Calculated properties

| Compound | Space group | System | measured | Theory | Remark | Result |
|---|---|---|---|---|---|---|
| ZrTaSiGe | Pmm2 | - | - | optB86b-vdW | doubtful: it includes the strain energy of another functional's geometry | ΔHf -0.37 eV per atom |
| YScInN3 | P3m1 | - | - | PET-OMat-S (machine-learned potential) | - | lowest optical phonon frequency at Γ (imaginary shown as negative) 99.20 cm^-1 |
| HfN | P63/mmc | - | - | PW91 | doubtful | average vF 5.028 10⁵ m/s |
| MoSeTe | P-6m2 | -2.4% biaxial strain in the (0001) plane | - | rev-vdW-DF2 | - | atomic volume 22.0 Å3/atom |
| BC8 Sn | - | -1% axial strain in the [001] direction | unstrained Sn (I41/amd): volume 27.05 Å³/atom (diffraction) | PET-MAD-S 1.6 (machine-learned potential) | - | atomic volume 32.1 Å3/atom |
| Ti3C2 | R3m | under biaxial strain of +1% in the (0001) plane | - | PET-OMat-S (machine-learned potential) | - | atomic volume 12.4 Å3/atom |
| In2GaAs3 | P63mc | under biaxial strain of -1% in the (0001) plane | - | PBE | - | strain energy Es 2.082 meV atom⁻¹; average in-plane stress (tensile positive) -1.178 GPa |
| h-BN | P63/mmc | +1.8% shear strain between [1-100] and [11-20] | - | rev-vdW-DF2 | - | effective mass of electrons 0.53 m₀ |